Calculated properties

Compound, Symmetry, System, Method, Remark, Result, expt.
Ti₃PtN, Pm-3m, -, DFT (r2SCAN), -, formation energy -1.3 eV per atom, -
GaSn2VO6, R3, -, DFT (r2SCAN), -, density 6.44 g/cm³; energy above competing phases 226 meV/atom; cohesive energy 4.91 eV/atom, -
Nb₅MoB₁₂, R-3m, -, DFT (r2SCAN), -, formation energy -0.7 eV per atom, -
PtBe₄Al(0001) surface, P-6m2, -, DFT (r2SCAN), -, surface energy 1.8 J/m², -
ZrAg₂(0001) surface, P6/mmm, -, DFT (r2SCAN), -, surface energy 1.4 J/m², -
HoRh₃O₆, C2/m, -, DFT (r2SCAN), -, formation energy -1.6 eV per atom, -
Mg₆CBi₂(211) surface, Fm-3m, -, DFT (r2SCAN), -, surface energy 0.8 J/m², -
Pt2TiO6, P-31m, -, DFT (r2SCAN), -, formation energy -1.4 eV per atom, -
Pt₂SnSiSe₂, R3, -, r²SCAN+rVV10, -, formation energy -0.6 eV per atom, -
P₂O₅, Fdd2, "temperature: 300, grain: 20", "Boltzmann equation in PET-MAD, on a structure that the potential relaxed and DFT didn't", -, "mean lattice thermal conductivity at 300 K by the Boltzmann equation in a learned potential 2.68 W/(m K); lattice thermal conductivity in its best direction at 300 K by the Boltzmann equation in a learned potential 3.33 W/(m K); lattice thermal conductivity in its worst direction at 300 K by the Boltzmann equation in a learned potential 1.75 W/(m K); ratio of the best direction's lattice thermal conductivity to the worst's at 300 K by the Boltzmann equation in a learned potential 1.90; mean lattice thermal conductivity with one isotope of each element at 300 K by the Boltzmann equation in a learned potential 2.68 W/(m K); mean width of the phonons, as a share of their frequency, at 300 K by the Boltzmann equation in a learned potential 2.90 %", -
BaLaAlGeO₆, F-43m, -, hybrid DFT (HSE06), -, formation energy -2.8 eV per atom, -
CuAlGeSiAs4, I-4, -, DD-r²SCANH with spin-orbit coupling, -, excess of the least direct gap over the band gap by DD-r2SCANH 0.30 eV, -
LaTmSc2O6, Pmc21, -, DFT (r2SCAN), 4f moments left out, magnetic moment 0.0 μB per atom, -
Cs8AuTl6In5, R-3c, temperature: 300, "Boltzmann equation in PET-MAD, on a structure that the potential relaxed and DFT didn't", -, "mean width of the phonons, as a share of their frequency, at 300 K by the Boltzmann equation in a learned potential 7.60 %", -
MgAl₂Zr₇N₁₁, Cm, -, DFT (PBEsol), -, magnetic moment 0.0 μB per atom, -
PoSe₃(10-1) surface, P2₁/m, -, r²SCAN+rVV10, -, surface energy 0.2 J/m², -
CaMgTaN₃, Cc, -, r²SCANh, -, formation energy -1.4 eV per atom, -
Sc₅MgOs₄, P4/m, -, DFT (r2SCAN), -, formation energy -0.4 eV per atom, -
Be₇GeN₆(111) surface, C222, -, DFT (r2SCAN), may be polar, surface energy 1.9 J/m², -
HgAsP, Pna2₁, "temperature: 600, bands: hse06, carriers: holes, doping: 19", "AMSET without the carriers' screening of phonons (r²SCAN's bands fitted to HSE06's, with spin-orbit coupling)", -, Seebeck coefficient with 10¹⁹ holes per cm³ at 600 K by AMSET 408 μV/K; peak power factor with holes at 600 K by AMSET 26.1 μW/(cm K²); peak power factor with holes at 600 K by AMSET along the best axis 35.6 μW/(cm K²); ratio of the best axis's peak power factor with holes at 600 K by AMSET to the worst axis's at that doping 1.7, -
CuMgInTe₃, Cm, -, Boltzmann equation in r²SCAN+rVV10, -, "share of the lattice thermal conductivity that is tunnelling between modes at 300 K by the Boltzmann equation in r2SCAN 0.69 %; ratio of the best direction's lattice thermal conductivity to the worst's at 300 K by the Boltzmann equation in r2SCAN 1.31; lattice thermal conductivity in its worst direction at 300 K by the Boltzmann equation in r2SCAN 5.50 W/(m K); mean width of the phonons, as a share of their frequency, at 300 K by the Boltzmann equation in r2SCAN 1.36 %; mean lattice thermal conductivity at 300 K by the Boltzmann equation in r2SCAN 6.19 W/(m K)", -
Pt₆HfO₈(331) surface, Fm-3m, -, DFT (r2SCAN), may be polar, surface energy 1.3 J/m², -
Sn₅TeS₄, Pnma, -, hybrid DFT (HSE06), -, calculated band gap 1.2 eV, -
Ti7GeO16, Pmmm, -, hybrid DFT (HSE06), -, calculated band gap with spin-orbit coupling 3.25 eV; density 4.51 g/cm³; energy above competing phases 39 meV/atom, -
SnGeO₃, R-3, "temperature: 300, carriers: holes, doping: 19", AMSET in r²SCAN with spin-orbit coupling, -, mobility of holes at 300 K by AMSET 86 cm²/(V s); Seebeck coefficient with 10¹⁹ holes per cm³ at 300 K by AMSET 189 μV/K, -
SrAl4, I4/mmm, -, "r²SCAN, for the best-conducting or the mean polarisation", above a zero of ε1 at 1.26 eV that is too damped to count, energy of the lowest plasmon for the best-conducting or the mean polarisation 12.82 eV, -
KBeP, Pnma, temperature: 300, r²SCAN+rVV10, -, lattice thermal conductivity along c at 300 K by the Boltzmann equation in r2SCAN 1.44 W/(m K), -
Zr₆PdAs₂, P-62m, -, "a learned potential, quasi-harmonic to first order, on a structure that the potential relaxed and DFT didn't", -, mean linear thermal expansion at 300 K by a learned potential 7.7 10⁻⁶/K; mean linear thermal expansion from 300 to 1000 K by a learned potential 8.0 10⁻⁶/K; mean Grüneisen parameter at 300 K by a learned potential 1.55; thermal pressure coefficient at 300 K by a learned potential 3.07 MPa/K; thermal expansion along a at 300 K by a learned potential 4.9 10⁻⁶/K; thermal expansion along b at 300 K by a learned potential 4.9 10⁻⁶/K, -
CaSiN2, I-42d, -, hybrid DFT (HSE06), -, calculated band gap 5.4 eV, "CaSiN2 (Pbca): optical gap = 4.5 eV (at an unstated temperature, by diffuse reflectance)"
stage-1 LiC₆, -, -, "r²SCAN, from the Fermi surface", -, mean plasma frequency 5.89 eV, "plasma energy = 5.5 eV (in the basal plane, optical reflectance)"
NaSrCl₄, I4₁/amd, -, DFT (r2SCAN), -, plasma frequency along a 0.07 eV; plasma frequency along b 0.07 eV; plasma frequency along c 3.21 eV, -
Bi₂CoPdO₅, P2/m, "gap: HSE06, wavelength: 365, period: 100, width: 30, height: 150", "Meep, on r²SCAN+U with the gap of HSE06", -, wire-grid extinction ratio at 365 nm 7.5 dB; wire-grid transmittance at 365 nm 84 %, -